delafossite YCuO$_{2}$ (R$\bar{3}$m, rhombohedral), under uniaxial strain of -0.5% in the [0001] direction
functional: DFT-PBE
volume: 15.8 Å³ per atom

Si
functional: Tersoff (force field)
remark: without LO-TO splitting
highest zone-center phonon: 536 cm⁻¹
measured: highest zone-centre phonon 520 cm⁻¹ (diamond cubic, single crystal, micro-Raman)

monoclinic MoSn$_{2}$Te$_{6}$ (C2/m, monoclinic)
functional: r2SCAN+rVV10
density of states within about 0.2 eV of the Fermi level: 0.579 states/eV per atom

β-LiPb (Pm$\bar{3}$m, cubic)
functional: r2SCAN+D3(BJ)
volume: 21.5 Å³ per atom
measured: volume 21.84 Å³/atom (diffraction)

ScZnAlO4 (R3m), -2% biaxial strain in the (0001) plane
functional: DFT-PBEsol
strain normal to the (0001) plane: 1.706 %

monoclinic Ni$_{2}$InSb (P2$_{1}$, monoclinic)
functional: PET-OMat-S (machine-learned potential)
remark: doubtful: it relaxed to a cell whose proportions differ from the given one's by over 8%
lowest optical phonon at the zone centre (negative if imaginary): 46.87 cm⁻¹

monoclinic IrRhCo$_{2}$ (Cm, monoclinic), under uniaxial strain of +2% in the [010] direction
functional: PET-OMat-S (machine-learned potential)
volume: 12.7 Å³ per atom

AsSbSTe2 (R3m)
functional: PBE+D3(BJ)
remark: without LO-TO splitting
highest zone-center phonon: 213 cm⁻¹

orthorhombic Cu$_{4}$Ag$_{2}$GaSn (Amm2, orthorhombic), biaxially strained by -2% in the (010) plane
functional: DFT-r2SCAN
longest distance from Ag to its first shell of neighbours: 3.250 Å
strain normal to the (010) plane: 3.490 %

ScTaIr6B (F-43m, cubic)
functional: DFT-PBEsol
calculated band gap: 0.00 eV

full-Heusler Co$_{2}$FeAl
functional: DFT-r2SCAN
remark: doubtful
density of states within about 0.2 eV of the Fermi level: 0.297 states/eV per atom
spin polarisation near the Fermi level: 25.52 %

Pb2SeTe (C2/m), P2/m order with 50% unlike pairs
functional: LAK
remark: doubtful: it includes the strain energy of another functional's geometry
energy relative to the R-3m order: -0.045 meV/atom

tetragonal Pb$_{2}$ZrTiO$_{6}$ (I4/m, tetragonal)
functional: DFT-PBE
volume: 13.6 Å³ per atom

tetragonal FeRu (P4/mmm, tetragonal)
functional: MACE-MPA-0 (machine-learned potential)
volume: 12.6 Å³ per atom

rhombohedral Sb$_{2}$S$_{3}$ (R$\bar{3}$m, rhombohedral)
functional: DFT (LDA)
volume: 22.7 Å³ per atom
measured: Sb2S3 (Pnma): volume 24.22 Å³/atom (128 K, diffraction)

YScN2 (P3m1)
functional: MACE-MPA-0 (machine-learned potential)
bulk modulus: 185 GPa